Calculations on hexagonal Ti4GaSnN2 (space group P-6m2) with rev-vdW-DF2 (remark: doubtful: it includes the strain energy of another functional's geometry) yield an energy of formation of -1.24 eV/atom.
Calculations on orthorhombic AgCu3 (space group Pmmm) with GGA-PBEsol yield a transverse speed of sound in a polycrystal of 2.095 km/s and an elastic Debye temperature of 300.9 K.
Calculations on rhombohedral LiAgPb2I6 (space group R3) with GGA-PBEsol (remark: without LO-TO splitting) yield a top optical phonon of 193 cm-1.
With r²SCAN, we obtain for 3C-SiC (-0.5% biaxial strain in the (111) plane) a volume of 10.2 Å³/atom. Measurements on unstrained SiC (F-43m) find a volume of 10.35 Å³/atom (diffraction).
Calculations on triclinic BaPtSe6 (space group P-1) with GGA-PBEsol yield a lattice constant a of 5.787 Å, a lattice constant b of 6.083 Å, a lattice constant c of 7.779 Å, a density of 5.225 g/cm³ and a mean distance to the nearest neighbour of 2.519 Å.
With r²SCAN, we obtain for orthorhombic Ti2VSi3 (space group Amm2) (at 12 GPa) a volume of 13.0 Å³/atom.
Calculations on triclinic Mg6SO3Se2 (space group P1) (at 6 GPa) with GGA-PBEsol yield a mean electronic relative permittivity of 4.818 and a long-wavelength refractive index (mean over directions) of 2.195.
Calculations on Y4AgAl3 (space group I4/mmm) with PET-OMat-S (machine-learned potential) yield an energy of formation of -0.41 eV/atom.
With GGA-PBEsol, we obtain for tetragonal YSc2GaO (space group P4/mmm) (remark: without LO-TO splitting) a top optical phonon of 490 cm-1.
Calculations on TiTa2W3N6 (space group P3m1) with GGA-PBEsol yield a volume of 10.2 Å³/atom.
With GGA-PBEsol, we obtain for tetragonal HfSn3O8 (space group P-4m2) (-1% uniaxial strain along [001]) a volume of 13.8 Å³/atom.
With r²SCAN, we obtain for orthorhombic Cs2Ca2Br5Cl (space group Amm2) a highest zone-centre vibration of the computed cell of 253.3 cm⁻¹ and an energy of mixing from CsCaCl3 and CsCaBr3 in the P4/mbm structure of 0.278 meV/atom.